First-principles data

DFT-PBEsol run on SrZnF4 (Cmcm) finished: cell volume per atom = 14 A^3/atom; vs lab value: SrZnF4 (I41/a): volume 14.42 Å³/atom (diffraction)
r²SCAN+rVV10 run on Hf2SSe7Zr2 (P3m1) finished: cell volume per atom = 25 A^3/atom
DFT-PBEsol run on KLaO2 (P63/mmc) finished: cell volume per atom = 18 A^3/atom; vs lab value: KLaO2 (R-3m): volume 18.49 Å³/atom (diffraction)
MACE-MPA-0 (machine-learned potential) run on InTe2 (P-3m1) finished: cell volume per atom = 31 A^3/atom
rev-vdW-DF2 run on Nb (Im-3m), +1.6% biaxial strain in the (110) plane finished: cell volume per atom = 18 A^3/atom; vs lab value: unstrained Nb (Im-3m): volume 18.56 Å³/atom (diffraction)
DFT (r2SCAN) run on GeNb2Si2TaTi3 (Cm) finished: cell volume per atom = 16 A^3/atom
DFT-PBEsol run on Al2RuTi (F-43m), +0.75% isotropic strain within the (111) plane finished: cell volume per atom = 14 A^3/atom
r²SCAN+D3(BJ) run on AsF4 (P1) finished: cell volume per atom = 14 A^3/atom
AM05 run on OSb2Sr4 (I4mm) finished: cell volume per atom = 30 A^3/atom
hybrid DFT (HSE06) run on Pd5Ti3 (P4/mmm) finished: cell volume per atom = 15 A^3/atom
DFT (r2SCAN) run on BaIrO4Sr (Cmcm) finished: cell volume per atom = 15 A^3/atom
r²SCAN+D3(BJ) run on Pt4S7Se3Sn (P3m1), 6 GPa finished: cell volume per atom = 18 A^3/atom
hybrid DFT (HSE06) run on Cr2Cu2Pb2S5Te (Pm) finished: cell volume per atom = 21 A^3/atom
CHGNet 0.3.0 (machine-learned potential) run on Cl3FFeTl2 (Immm) (remark: not the ground state) finished: cell volume per atom = 26 A^3/atom
DFT (r2SCAN) run on Au3YZr2 (P4/mmm) finished: cell volume per atom = 21 A^3/atom
PET-OMat-S (machine-learned potential) run on AuS6ScSr2 (Fm-3m) finished: cell volume per atom = 24 A^3/atom
DFT-PBEsol run on rhombohedral aluminium carbide finished: cell volume per atom = 11 A^3/atom; vs lab value: volume 11.42 Å³/atom (diffraction)
EAM (force field) run on Pt2Pd5 (C2/m), -2% biaxial strain in the (001) plane finished: cell volume per atom = 14 A^3/atom
DFT-PBEsol run on Cd2N4NbW (P-6m2), 7.5 GPa finished: cell volume per atom = 11 A^3/atom
SevenNet-l3i5 (machine-learned potential) run on ZrNb3Si2 (Fmm2), +1% biaxial strain in the (010) plane finished: cell volume per atom = 17 A^3/atom
DFT-PBEsol run on CaGa2Se2Te2 (Cccm), +2.4% isotropic strain within the (001) plane finished: cell volume per atom = 28 A^3/atom
r²SCAN+rVV10 run on MnTe2 (manganese ditelluride) (Cmce), +1.6% isotropic strain within the (001) plane finished: cell volume per atom = 27 A^3/atom; vs lab value: unstrained MnTe2 (Pa-3): volume 27.89 Å³/atom (diffraction)
MACE-MPA-0 (machine-learned potential) run on PtV7 (I4/mmm) finished: cell volume per atom = 14 A^3/atom
DFT (r2SCAN) run on BaSb3 (P21/c) finished: cell volume per atom = 37 A^3/atom